DFT results

Al5Sb3Te3 [Pmm2], temperature: 600 by r²SCAN+rVV10 → κ_L along the highest-κ direction at 600 K (r2SCAN, BTE) 5.32 W m-1 K-1, average lattice thermal conductivity κ_L at 600 K without isotope scattering (Boltzmann transport equation, r2SCAN) 3.65 W m-1 K-1, 4-phonon to total scattering rate ratio for heat-carrying modes (phonon BTE, r2SCAN, 600 K) 27.4 %, MFP below which phonons contribute 50% of κ_lat at 600 K (r²SCAN, BTE) 22.9 nm, lattice thermal conductivity along the a axis at 600 K from the Boltzmann transport equation with r2SCAN 5.32 W m-1 K-1, phonon thermal conductivity along b at 600 K from r²SCAN Boltzmann transport calculations 2.41 W m-1 K-1
LiPdBi2 intermetallic [P-3m1] by Ziman's formula (on r²SCAN's electron-phonon coupling, with PBEsol's spin-orbit correction) → phonon-limited TCR at 300 K (r2SCAN, including any SOC correction) 0.345 % per K
K2PdBi2 intermetallic [Cmcm] by HSE06 → theoretical energy band gap 0.68 eV
Sc3BO6 [Cmc21] by HSE06 → enthalpy of formation -3.40 eV per atom
ordered Ba0.5Sr0.5 [Cmmm] by r²SCAN → largest atomic magnetic moment 0.03 Bohr magnetons, net magnetization 0.01 T, modulus of the electron spin polarization P(E_F) 5 %, energy by which FM order is favored over the best competing order 34 meV per magnetic atom
LiYPtSn intermetallic [F-43m], element: Sn by r²SCAN+rVV10, calibrated → isomer shift δ(¹¹⁹Sn) 1.49 mm/s
Fe3CoGa [Cm] by r²SCAN → largest atomic magnetic moment 2.92 Bohr magnetons, net magnetization 1.86 T, modulus of the electron spin polarization P(E_F) 26 %, energy by which FM order is favored over the best competing order 57 meV per magnetic atom
ZrTi2N4 (zirconium titanium nitride) [Cmcm], (130)-oriented surface by r²SCAN → workfunction 4.21 eV
Hf3AlC (hafnium aluminum carbide) [Cmcm], (150)-oriented surface by r²SCAN → workfunction 3.61 eV
vysotskite (PdS) [P42/m] by r²SCAN → modulus of elasticity in shear 36 GPa, Young's modulus of elasticity 98 GPa
Mg4VO5 [I4/m], start: r²SCAN by spin-polarised G0W0@r²SCAN (with r²SCAN+U's spin-orbit coupling added) → spin–orbit-corrected G₀W₀(r²SCAN) bandgap 3.56 eV, conduction band edge spin splitting (r2SCAN+G0W0 with SOC) 0.00 eV, onset of unoccupied d states measured from the conduction band bottom (G0W0+SOC, r2SCAN starting point) 1.60 eV
CaFe3O5 (calcium iron oxide) [Cmcm] by r²SCAN → net magnetization 0.00 μB/atom
Hf2N (hafnium nitride) [Pnnm] by r²SCAN+rVV10 → enthalpy of formation -1.41 eV per atom
Ba3Ga3As (barium gallium arsenide) [Imm2] by r²SCAN → density ρ 5.23 g/cm³, formation energy with respect to competing phases 120 meV atom⁻¹, cohesive energy per atom 3.23 eV per atom, N(E_F) 0.40 per eV per atom
MgNb2O6 (magnesium niobium oxide) [Pbcn] by r²SCAN → static dielectric constant κ 21.7 [experiment: static permittivity = 21.4 (ceramic, at microwave frequencies)]
MgPd3As (magnesium palladium arsenide) [C2/m] by r²SCAN+rVV10 → enthalpy of formation -0.54 eV per atom
CuV2O6 (copper vanadium oxide) [P-1] by Boltzmann equation in the hybrid HSE06 (remark: without scattering by spins) → κ_L,max/κ_L,min at 300 K (HSE06, BTE) 2.52, phonon thermal conductivity κ_ph at 300 K in the direction of poorest heat conduction, calculated with HSE06 2.32 W m-1 K-1, average lattice thermal conductivity at 300 K from the Boltzmann transport equation (HSE06) 4.16 W m-1 K-1
CaRh2O4 [Pnma] by r²SCAN0 → static dielectric constant κ 10.4
ZrTa2C [Cmmm] by r²SCAN, for the best-conducting or the mean polarisation (remark: above a zero of ε1 at 1.60 eV that is too damped to count) → energy of the first plasmon for the polarisation of highest conductivity or averaged over polarisations 19.23 eV
ZnYAsO [P4/nmm] by HSE06 → theoretical energy band gap 1.80 eV [experiment: band gap = 1.9 eV (optical)]
1T-SiTe2 by r²SCAN, from the optical spectrum → ħω_p (Drude) 3.62 eV
TbAgTe2 (terbium silver telluride) [P-421m] by r²SCANh (remark: 4f levels left out) → theoretical direct band gap 1.61 eV, theoretical E_g^SOC 1.51 eV
hexagonal Li2O2 [P63/mmc] by HSE06 → a-axis lattice thermal conductivity at 300 K (BTE, HSE06) 5.21 W m-1 K-1, κ_ph,b (300 K, HSE06 BTE) 5.21 W m-1 K-1, κ_L along c at 300 K (HSE06, phonon BTE) 4.39 W m-1 K-1, phonon mean free path at which the normalized cumulative κ_L reaches 0.5 (BTE with HSE06, T = 300 K) 4.1 nm, average lattice thermal conductivity without isotope scattering at 300 K from the Boltzmann transport equation using HSE06 4.98 W m-1 K-1, proportion of heat-carrying phonon scattering due to 4-phonon interactions at 300 K (Peierls-Boltzmann equation, HSE06 hybrid functional) 23.0 %
HgRuO4 [P2/c] by HSE06 → theoretical direct band gap 1.28 eV
ThCr2Si2-type Co2BaAs2 [I4/mmm] by r²SCAN → largest atomic magnetic moment 1.12 Bohr magnetons, net magnetization 0.00 T, modulus of the electron spin polarization P(E_F) 0.00 %, energy by which FM order is favored over the best competing order -8 meV per magnetic atom
KGe (potassium germanide) [I41/acd] by HSE06 → theoretical energy band gap 1.48 eV
Y9U5O28 [P-1] by HSE06 (remark: the magnetic order is undecided) → largest atomic magnetic moment 0.86 Bohr magnetons, net magnetization 0.02 T
Ba4InBi4 intermetallic [P42/nmc] by Meep, on r²SCAN → wire-grid extinction ratio (ER) at λ = 365 nm 23.0 dB, optical transmission through the wire-grid polarizer (WGP) at 365 nm 67 %
Tl2Cu2ZrTe4 (thallium copper zirconium telluride) [C2/m], (001)-oriented surface by r²SCAN → surface formation energy 0.13 J/m²
Ti3N2 (titanium nitride) [R-3c] by r²SCAN → defect-free London length λ_L calculated with r2SCAN, including the spin-orbit correction if any 79 nm, clean-limit coherence length 973 nm, electron–phonon coupling constant times mean square phonon energy (r2SCAN, including any spin–orbit correction) 569 meV², logarithmic moment ω_log of the Eliashberg spectral function at the r2SCAN level, after any spin-orbit correction 32.9 meV
AgTaWO6 [R3] by r²SCAN → Debye-averaged speed of sound 1.90 km/s, fastest elastic wave speed in any crystal direction 5.36 km/s, minimum sound velocity over all directions 0.87 km/s, polycrystalline acoustic impedance 37.8 MRayl, κ_min (Cahill, 300 K) 0.76 W m-1 K-1
Fe2Co3Ge (iron cobalt germanide) [P-3m1] by r²SCAN → net magnetization 1.83 μB/atom